Computed values

| crystal | space group | case | functional | remark | net spin moment [μB/atom] | experimental value |
|---|---|---|---|---|---|---|
| rhombohedral LaCrH$_6$ | R-3m, no. 166 | - | GGA-PBEsol | not the ground state | 0.38 | - |
| tetragonal Sc$_5$Co$_4$Ga | P4/mmm, no. 123 | - | r²SCAN | - | 0.16 | - |
| tetragonal TiCo$_2$ | I4$_1$/amd, no. 141 | - | r²SCAN | doubtful | 0.38 | - |
| monoclinic CrPd$_3$Au | C2/c, no. 15 | alternating spin-up and spin-down (001) planes | GGA-PBEsol | - | 0.00 | - |
| tetragonal Fe$_6$PtNi | I4/mmm, no. 139 | - | GGA-PBEsol | - | 2.03 | - |
| perovskite LuNiO$_3$ | Pnma, no. 62 | applied [010]–[100] shear of +6.75% | HSE | - | 0.20 | - |
| monoclinic C$_{10}$H$_{24}$N$_2$NiO$_6$ | C2, no. 5 | - | TASK | - | 0.05 | - |
| trigonal Ba$_3$FeNb$_2$O$_9$ | P-3m1, no. 164 | - | AM05 | - | 0.27 | - |
| orthorhombic VRhCoPd | Pmmm, no. 47 | - | PBEsol+SOC | doubtful | 0.18 | - |
| tetragonal CrPt$_2$Cd | P4/mmm, no. 123 | - | HSE | - | 0.00 | - |
| orthorhombic Co$_{10}$NiPtAl$_4$ | Imm2, no. 44 | uniaxial ε_[100] = -4.5%, ε$_⊥$ = 0 | SOGGA | - | 0.79 | - |
| rhombohedral MgMn$_2$O$_4$ | R3m, no. 160 | - | SCAN+rVV10 | not the ground state | 1.14 | MgMn2O4 (phase not stated): saturation moment per atom 0.029 μB (4.2 K, approximate) |
| CoPt4Fe3 | I4/mmm | - | GGA-PBEsol | not the ground state; doubtful | 1.47 | - |
| rhombohedral Ca$_2$Co$_3$Cd | R-3m, no. 166 | 120° magnetic order | LDA | - | 0.00 | - |
| tetragonal Mn$_4$NiAl$_5$ | P4/mmm, no. 123 | - | v2-sregTM | - | 0.96 | Ni0.2Mn0.8Al (alloy, Pm-3m): saturation moment per atom 0.62 μB (4 K, vibrating sample magnetometry) |
| hexagonal Y$_3$CoGaS$_7$ | P6$_3$, no. 173 | ferromagnetically ordered | r²SCAN | - | 0.25 | - |
| monoclinic Tl$_6$Fe$_2$O$_5$ | Cm, no. 8 | keeping the K$_6$Fe$_2$O$_5$ lattice | GGA-PBEsol | - | 0.00 | - |
| CoPtAg₂Al₄ | P4mm | - | GGA-PBEsol | - | 0.08 | - |
| monoclinic MoPO₅ | C2/c, No. 15 | 4 GPa | N12 | - | 0.14 | - |
| monoclinic V$_2$OF$_5$ | C2, no. 5 | -2.4% isotropic strain within the (001) plane | GGA-PBEsol | - | 0.38 | - |
| tetragonal FeTi$_2$Si$_2$ | P4/mbm, no. 127 | +1.5% biaxial strain in (100), no Poisson relaxation | GGA-PBEsol | - | 0.17 | - |
| monoclinic CuCoP$_2$O$_7$ | C2, no. 5 | pressure: 4 GPa | HSE | doubtful | 0.36 | - |
| tetragonal Sc$_3$CoAg$_2$ | P4/mmm, no. 123 | - | TM | - | 0.08 | - |
| monoclinic Co$_2$Cu$_5$Ni$_5$ | C2/m, no. 12 | +0.75% isotropic strain within the (001) plane | r²SCAN | - | 0.54 | - |
| CrCu2 | I4/mmm | on the lattice of CrAu2 | rev-vdW-DF2 | - | 0.00 | - |
| tetragonal YbFeIn$_5$ | P4/mmm, no. 123 | - | r²SCAN | not the ground state; 4f moments left out | 0.33 | - |
| tetragonal MnNi$_5$In$_4$ | P4/mmm, no. 123 | - | r²SCAN | - | 0.45 | - |
| triclinic CuAs$_2$O$_6$ | P-1, no. 2 | uniaxially strained by -1.6% along [010] | CAM-B3LYP | - | 0.11 | - |
| tetragonal La$_2$Rh$_4$FeSb$_3$ | P-4m2, no. 115 | keeping the La$_2$Rh$_4$FeAs$_3$ lattice | revTPSS | - | 0.31 | - |
| rhombohedral PtCo$_3$Ga$_4$ | R3, no. 146 | - | r²SCAN | - | 0.37 | - |
| rhombohedral Gd$_2$C | R-3m, no. 166 | uniaxially strained by -2% along [0001] | GGA-PBEsol | - | 5.12 | unstrained Gd2C (anti-CdCl2-type layered rhombohedral, R-3m): saturation moment per atom 5.2 μB (single crystal, 2 K, vibrating sample magnetometry) |
| cubic Rh$_2$MnGa | Fm-3m, no. 225 | keeping the Co$_2$MnGa lattice | AM05 | - | 1.01 | - |